How well do first-principles methods describe C20H19F (P-1)?

Volume. In the lab it is 9.25 Å³/atom (296 K, diffraction). Calculations give 8.53 Å³/atom with r2SCAN+rVV10.